Within GGA-PBEsol, AgUSb2 in P4/nmm, #129 is found to have a formation energy of -0.17 eV per atom.
Within GGA-PBEsol, Zn2TlRbP2 in P-3m1, #164 is found to have a formation energy of -0.23 eV per atom.
AgHSe in Cc, #9 was studied in GGA-PBEsol, where its calculated band gap equals 0.48 eV.
Pd3Pt in Cmmm, #65 was studied in HSE06 hybrid DFT, where its formation energy equals -0.03 eV per atom.
MnLa2CaO6 in R-3, #148 was studied in HSE06 hybrid DFT, where its calculated band gap equals 4.27 eV.
ZnSc2GdN in P4/mmm, #123 was studied in r2SCAN meta-GGA, where its density of states within about 0.2 eV of the Fermi level equals 0.658 states/eV per atom, its spin polarisation near the Fermi level equals -34.70 %, its shear modulus (Hill average) equals 64.76 GPa, its Young's modulus (Hill average) equals 159.5 GPa, its elastic constant C11 equals 175.7 GPa and its elastic constant C12 equals 86.28 GPa.
Within GGA-PBEsol, Ir3AgCu2 in P3m1 (+1% biaxial strain in the (10-10) plane, other dimensions held) is found to have a calculated band gap of 0.00 eV.
Mn6HgTe7 in I-4m2, #119 was studied in r2SCAN meta-GGA, where its volume equals 32.8 Å³ per atom.
Within HSE06 hybrid DFT, PbZr4SiN2 in P2/m, #10 is found to have a calculated band gap of 0.00 eV.
TiRh7 in Fm-3m (+1% biaxial strain in the (110) plane) was studied in r2SCAN+SOC, where its energy relative to the unstrained cell equals 4.738 meV/atom and its mean in-plane stress, positive in tension equals 5.410 GPa.
Within r2SCAN+rVV10, C4H10Br2CuN10 in P-1 (at 2 GPa) (remark: doubtful) is found to have a hole mass (harmonic mean over directions) of 2.692 m_e.
Within GGA-PBEsol, Y5Ga4 in C2/m is found to have a formation energy of -0.62 eV per atom.
C14H8S2 in P21/c, #14 (under 4 GPa) was studied in DD-RSH-CAM, where its calculated smallest direct gap equals 3.637 eV.
Within MACE-MPA-0 (machine-learned potential), Pb5Pt2 in R-3m, #166 is found to have a volume of 28.0 Å³ per atom.
Ni2In in Pnma (+0.5% uniaxial strain along [001]) was studied in GGA-PBEsol, where its volume equals 13.4 Å³ per atom. Experimentally, unstrained Ni2In (P63/mmc) has a volume of 12.97 Å³/atom (diffraction).
Within DFT-LDA, GaAl3Zn4Rh4Ir4 in P-42m, #111 (remark: doubtful) is found to have a density of states within about 0.4 eV of the Fermi level of 0.323 states/eV per atom.